Simulation summary

## ScS in P63/mmc
r2SCAN results
K_0: 106 GPa

## rhombohedral BaSO₃ in R3m
r2SCAN results
low-frequency dielectric constant: 9.5

## orthorhombic ZrSnTe₃ in Fddd, temperature: 600, bands: hse06, carriers: holes, doping: 19
AMSET without the carriers' screening of phonons (r2SCAN's bands fitted to HSE06's, with spin-orbit coupling) results
Seebeck coefficient calculated with AMSET at 600 K and a hole concentration of 10¹⁹ cm⁻³: 415 μV K⁻¹
peak thermoelectric power factor (PF) for holes calculated with AMSET at 600 K: 15.2 μW/(cm K²)
maximum p-type power factor along the best axis at 600 K from AMSET: 21.9 μW/(cm K²)
AMSET p-type PF_best/PF_worst at 600 K and the optimal doping for the best axis: 3.0
maximum p-type thermoelectric figure of merit at 600 K (assumed κ_L): 0.69

## hexagonal MnRhSn in P6₃/mmc
r2SCAN results
atomic volume: 16.6 A^3/atom

## Pr2BC2 in I4/mmm
r2SCAN results
atomic volume: 16.6 A^3/atom

## orthorhombic LiO₃ in Imm2
r2SCAN results
remark: without LO-TO splitting
highest Γ-point phonon frequency: 1103 cm⁻¹

## LuTa7O19 in P-6c2
r2SCAN results
mean free path above which phonons carry half of the heat at 300 K (Boltzmann transport, r²SCAN): 5.6 nm
four-phonon scattering fraction for heat-carrying modes at 300 K from the Boltzmann transport equation with r2SCAN: 14.6 %

## tetragonal Ti₃N₅ in P4/nmm
r2SCAN results
crystal density: 4.07 g/cm3
energy relative to competing phases: 103 meV/atom
E_coh per atom: 6.14 eV per atom
Fermi-level density of states: 0.35 per eV per atom

## PtBe in P213
r2SCAN results
crystal density: 14.34 g/cm3
E_coh per atom: 5.39 eV per atom
Fermi-level density of states: 0.282 per eV per atom

## monoclinic MnF₂ in C2/m
r2SCAN+U results
atomic volume: 12.2 A^3/atom
experiment: MnF2 (P42/mnm): volume = 13.10 Å³/atom (diffraction)

## tetragonal Na₄UO₅ in I4/m
r2SCAN+rVV10 results
atomic volume: 12.7 A^3/atom

## rhombohedral Ca₂Lu₃N₄ in R-3m, spin-orbit: if heavy
the Boltzmann equation for a metal (on r2SCAN's electron-phonon coupling, with PBEsol's spin-orbit correction) results
r2SCAN electron-phonon resistivity at 300 K, SOC-corrected where applicable: 9.76 uOhm cm
electrical resistivity due to phonon scattering at 300 K in the direction of highest conductivity (r²SCAN plus any spin-orbit coupling correction): 6.52 uOhm cm
resistivity anisotropy ρ_max/ρ_min (r2SCAN, with any spin-orbit correction): 193.83
electronic mean free path ℓ at T = 300 K from r²SCAN, with any spin–orbit coupling correction included: 73.5 nm
Drude momentum relaxation time of electrons at 300 K in r2SCAN, with any spin-orbit coupling correction included: 130.6 fs
line resistivity at 8 nm linewidth and 300 K (square cross-section, r2SCAN with any spin-orbit coupling correction): 36.4 uOhm cm